When V3GeC [Cmcm] is calculated with r²SCAN, the formation energy is -0.5 eV atom⁻¹.

When Rb2AgNbSe4 [Fddd] is calculated with r²SCAN+rVV10, the density ρ is 4.52 g/cm^3, the decomposition energy ΔE_d (compound minus competing phases) is -26 meV/atom and the E_coh per atom is 3.88 eV atom⁻¹.

We ran PBE on L12 Ti3Al [Pm-3m] and found that its volume is 17 Å³/atom. Experimentally, Ti3Al (P63/mmc) has a volume of 16.72 Å³/atom (300 K, diffraction).

We ran r²SCAN+rVV10 on TiMn2Ni3Sb3 [Imm2] and found that its magnetic moment is 1.0 μB per atom.

When U2ZrSe3S3 [P-62m] is calculated with r²SCAN, the max. atomic moment is 1.92 μB, the magnetic polarization J is 0.25 T, the abs(P(E_F)) is 79 % and the energy of the lowest non-ferromagnetic order relative to the ferromagnetic state is 2 meV per magnetic atom.

We ran r²SCAN on LaAg3Fe4O12 [Im-3] and found that its density ρ is 6.68 g/cm^3 and its E_coh per atom is 4.67 eV atom⁻¹.

When CaMnO2 [I41/amd] is calculated with HSE06, the max. atomic moment is 4.20 μB, the magnetic polarization J is 0.00 T and the energy of the lowest non-ferromagnetic order relative to the ferromagnetic state is -35 meV per magnetic atom.

We ran r²SCAN+U on Ba3Ni2Tc2O12 [P-4m2] and found that its formation energy is -2.1 eV atom⁻¹.

When PmIr2P2 [P4/nmm] is calculated with r²SCAN, the volume is 16 Å³/atom.

When CaSm2BeO5 [Pnma] is calculated with HSE06, the volume is 12 Å³/atom.

When Y4C3 [I-43d] is calculated with diffusion Monte Carlo on cohesion (with LDA's fixed nodes, against r²SCAN+rVV10), the diffusion Monte Carlo correction to the cohesive energy is 0.02 eV atom⁻¹.

When LuOBr [Pmmn] is calculated with r²SCAN, the magnetic moment is 0.0 μB per atom.

When Rb2Fe2OCl6 [R-3m] is calculated with r²SCAN+U, the magnetic moment is 0.0 μB per atom.

When LaPdBi [P63/mmc] is calculated with r²SCAN+rVV10, the formation energy is -1.0 eV atom⁻¹.

When KAu4Sn [Cmmm] (treated as non-magnetic) is calculated with r²SCAN, the density ρ is 11.53 g/cm^3, the E_coh per atom is 3.18 eV atom⁻¹ and the DOS at E_F is 0.34 per eV per atom.

When CaFe2SiN4 [Pmn21] is calculated with r²SCAN, the max. atomic moment is 3.34 μB, the magnetic polarization J is 0.00 T and the energy of the lowest non-ferromagnetic order relative to the ferromagnetic state is -511.7 meV per magnetic atom.

We ran vdW-DF-cx on TlCaI3 [R3c] and found that its density ρ is 4.94 g/cm^3 and its decomposition energy ΔE_d (compound minus competing phases) is 45 meV/atom.

When Cs4NiPdO4 [C2/m] is calculated with r²SCAN+rVV10, the shear modulus μ is 28 GPa and the Young's modulus (Y) is 74 GPa.

We ran a Pourbaix diagram (r²SCAN, with tabulated energies of ions and oxides) on Pa2Mo2O11 [Cmm2] (pH: 7) and found that its Gibbs free energy relative to the stable Pourbaix phases at 1.23 V and pH 7 is 0.11 eV atom⁻¹, its mole fraction of constituent elements other than O and H leached or evolved as gas at 1.23 V, pH 7 is 50 % and its volume ratio of oxygen-containing solid products to the parent phase at pH 7 and 1.23 V is 0.3.

We ran r²SCAN+rVV10 on ClF3 (chlorine trifluoride) [Imm2] and found that its volume is 16 Å³/atom. As measured, ClF3 (P21/c) has a volume of 16.09 Å³/atom (diffraction).

When L12 LuPt3 [Pm-3m] (treated as non-magnetic) is calculated with r²SCAN, the volume is 17 Å³/atom. Experiment gives LuPt3 (Pm-3m) a volume of 16.33 Å³/atom (diffraction).

When cubic GdNiSb is calculated with r²SCAN, the shear modulus μ is 57 GPa and the Young's modulus (Y) is 143 GPa.

When NaPd2O4 [Pm] is calculated with PBEsol, the formation energy is -0.8 eV atom⁻¹.

We ran r²SCAN+rVV10 on SbO2F [Pnnm] and found that its magnetic moment is 0.0 μB per atom.

When K3SbS4 (potassium thioantimonate) [I-43m] (temperature: 300) is calculated with PET-MAD, anharmonic (SCPH), at 300 K, on a structure that the potential relaxed and DFT didn't, the MLIP-based SCPH volume V at T = 300 K is 29.98 Å³/atom. Measurements on K3SbS4 (Cmc21) find a volume of 29.12 Å³/atom (diffraction).

We ran r²SCAN on ThMnCuSi2 [P42/mmc] and found that its magnetic moment is 0.7 μB per atom.

When PbHf(PO4)2 [C2/m] is calculated with r²SCAN+rVV10, the volume is 14 Å³/atom.

When D022 VPt3 [I4/mmm] is calculated with PBE, the magnetic moment is 0.0 μB per atom. Measurements on it find a saturation moment per atom of 0.025 μB (4.2 K, high-field magnetization to 150 kOe).

We ran r²SCAN on Na2CoP [P4/nmm] and found that its formation energy is -0.4 eV atom⁻¹.

We ran r²SCAN on BeSiO3 [Cc] and found that its volume is 11 Å³/atom.

We ran PBEsol+DMFT at 600 K with no U on the anions and a fixed double counting, paramagnetic on Cu2ZnO3 [F222] (double counting: fixed, kelvin: 600) and found that its paramagnetic DMFT band gap is 0.0 eV, its m*/m_DFT from DMFT is 1.8, its DMFT Sommerfeld coefficient C_el/T per formula unit is 5.8 mJ/(mol K²), its largest screened local moment along one axis from paramagnetic DMFT is 0.2 μB and its largest unscreened (instantaneous) local moment along one axis within DMFT is 0.73 μB.

When LiCu3V4O12 [R3] is calculated with r²SCAN, the density ρ is 5.04 g/cm^3, the decomposition energy ΔE_d (compound minus competing phases) is 3 meV/atom and the E_coh per atom is 5.37 eV atom⁻¹.